DFT results

According to r²SCAN+D4, C4H8PO4N3 (P1, no. 1) has an average volume per atom of 9.3 Å^3/atom. In the lab, C4H8PO4N3 (P1) shows a volume of 9.61 Å³/atom (293 K, diffraction).

At the r2SCAN level, Au1 Cd3 Pt2 (P4/mmm, no. 123) shows an average volume per atom of 17.6 Å^3/atom.

According to r2SCAN, Mn1 O6 Ru1 Sr2 (P4/m, no. 83) has an average volume per atom of 11.7 Å^3/atom.

According to r²SCAN+U, B2 Fe1 O4 (P-1, no. 2) has an average volume per atom of 8.1 Å^3/atom.

At the PBE level, SrGa2Se4 (P4/nbm) shows an average volume per atom of 27.7 Å^3/atom.

According to r2SCAN, F6 Hf1 Tl2 (Fm-3m, no. 225) has an average volume per atom of 18.6 Å^3/atom.

According to HSE06, Cl2 I1 W1 (Amm2, no. 38) has an average volume per atom of 38.0 Å^3/atom.

At the PBE level, Al2 B6 Mg1 (P6/mmm, no. 191) (spin polarization neglected) shows an average volume per atom of 8.8 Å^3/atom.

At the r²SCAN+U level, Ba4 Ni3 O9 (Imm2, no. 44) shows an average volume per atom of 14.2 Å^3/atom.

At the r²SCAN+D4 level, Cl1 Ir1 Te1 (P3m1, no. 156) shows an average volume per atom of 24.1 Å^3/atom.

According to r2SCAN, β-Na2S2 has an average volume per atom of 22.0 Å^3/atom. Experimentally, Na2S2 (R-3m) has a volume of 26.23 Å³/atom (diffraction).

According to optB86b-vdW, Se4 Ta3 Te2 (P3m1, no. 156) has an average volume per atom of 23.5 Å^3/atom.

At the r²SCAN+rVV10 level, NaCrS2 (Fd-3m) shows an average volume per atom of 17.3 Å^3/atom. Experiment gives NaCrS2 (R-3m) a volume of 17.67 Å³/atom (4 K, diffraction).

At the r2SCAN level, Gd2 Ge1 O8 W1 (I-4, no. 82) shows an average volume per atom of 12.3 Å^3/atom.

According to r2SCAN, Ag1 F6 Zr1 (P-1, no. 2) has an average volume per atom of 15.5 Å^3/atom.

According to r2SCAN, ThSbN (P4/nmm) has an average volume per atom of 23.6 Å^3/atom.